First-principles data

Task: estimate the DFT (PBEsol) result for In$_2$GaAl$_2$P$_5$ [R3m] (uniaxially strained by +1.2% along [1-100]).
Answer: lowest zone-centre optic mode frequency (negative when imaginary) 41.99 cm-1

Task: estimate the PET-OMat-S (machine-learned potential) result for AuAg$_3$In$_3$Ga [Amm2].
Answer: volume per atom 20 A^3/atom

Task: estimate the MS2 result for PbTiBr$_6$ [P312].
Answer: calculated minimum direct energy gap 1.686 eV

Task: estimate the DFT (PBEsol) result for Cd$_3$In$_2$GeO$_8$ [Cm].
Answer: calculated minimum direct energy gap 0.492 eV

Task: estimate the r2SCAN meta-GGA result for L10 NiFe [P4/mmm].
Answer: DOS near E$_F$ (about ±0.2 eV) 0.545 states/eV per atom, average Fermi velocity 5.677 10⁵ m/s, spin polarization P close to the Fermi level -52.38 % and maximum local spin moment 2.870 μB
Measurements on NiFe (alloy, Fm-3m) find an ordered moment of 2.6 μB (for Fe, neutron diffuse scattering).

Q: What does DFT (PBEsol) give for In$_2$GaP$_3$ [Imm2] (uniaxially strained by -0.8% along [001])?
A: The volume per atom is 23 A^3/atom.

Q: What does DFT (PBE) give for ordered Hf$_{0.4}$Ti$_{0.6}$N [R-3m] (uniaxially strained by -1% along [0001])?
A: The cell parameter a is 3.108 Å, the cell length c is 37.35 Å, the density ρ is 9.096 g/cm^3, the avg. NN distance r$_{NN}$ is 2.175 Å, the minimum distance from Ti to its nearest neighbors is 2.146 Å and the distance from titanium to the furthest atom in its first coordination sphere is 2.171 Å.

Q: What does DFT (PBEsol) give for a sheet of SnS2?
A: The electron affinity χ is 5.2 eV.